DFT-r2SCAN run on Al3 Be2 Li3 S10 Zn2 (No. 33) finished: atomic volume = 18.5 Å³ per atom
vdW-DF3-opt2 run on Br3 I2 Pb2 Rb1 (No. 121) finished: atomic volume = 34.5 Å³ per atom
r2SCAN+rVV10 run on S3 Sn1 Ta1 (No. 1) finished: atomic volume = 22.6 Å³ per atom
DFT-r2SCAN run on Au1 Rh2 Th1 (No. 123), nonmagnetic calculation finished: atomic volume = 18.2 Å³ per atom
DFT-r2SCAN run on K2TlIn9Ga6O24 (C2/m) finished: atomic volume = 12.5 Å³ per atom
DFT-r2SCAN run on Na1 O4 Rb1 Y2 (No. 194) finished: atomic volume = 15.4 Å³ per atom
DFT-r2SCAN run on Mn1 Si6 V2 (No. 21) finished: atomic volume = 12.1 Å³ per atom
r2SCAN+rVV10 run on La5 N4 O3 Sr2 (No. 139) finished: atomic volume = 17.9 Å³ per atom
r2SCAN+rVV10 run on β-antimony sesquioxide finished: atomic volume = 16.4 Å³ per atom; vs expt.: volume 16.56 Å³/atom (diffraction)
DFT-r2SCAN run on Ca2 N8 Zr5 (No. 12) finished: atomic volume = 13.7 Å³ per atom
DFT-r2SCAN run on Ni2 P4 Ra1 (No. 71) finished: atomic volume = 18.0 Å³ per atom
DFT-r2SCAN run on lanthanum(III) fluoride (No. 62) finished: atomic volume = 14.3 Å³ per atom; vs expt.: LaF3 (P-3c1): volume 13.80 Å³/atom (diffraction)
DFT-r2SCAN run on Ge2 Mn1 Ni12 Si10 (No. 47) finished: atomic volume = 12.3 Å³ per atom
r2SCAN+U+rVV10 run on Al7 Cu6 Ge1 H1 O16 (No. 6) finished: atomic volume = 9.8 Å³ per atom
rev-vdW-DF2 run on Sn3WO6 (R3) finished: atomic volume = 17.5 Å³ per atom
DFT-HSE06 run on Mg1 O3 Zn2 (No. 9) finished: atomic volume = 11.9 Å³ per atom
r2SCAN+rVV10 run on Li1 Na1 Nb2 Te4 (No. 12) finished: atomic volume = 24.3 Å³ per atom
r2SCAN+rVV10 run on niobium(IV) fluoride (No. 139) finished: atomic volume = 13.1 Å³ per atom
DFT-r2SCAN run on O18 Sr11 Ta3 (No. 150) finished: atomic volume = 15.5 Å³ per atom
r2SCAN+rVV10 run on ReAl2Si (P42/mnm) finished: atomic volume = 17.6 Å³ per atom
DFT-r2SCAN run on In2 Y3 (No. 127) finished: atomic volume = 29.0 Å³ per atom
r2SCAN+rVV10 run on Be1 Cu11 In1 Mg2 Sn5 Te20 (No. 82) finished: atomic volume = 28.6 Å³ per atom
DFT-PBEsol run on MgHfAs2 (R-3m) finished: atomic volume = 20.1 Å³ per atom
DFT-r2SCAN run on Ir1 Rh5 Se8 (No. 10) finished: atomic volume = 18.6 Å³ per atom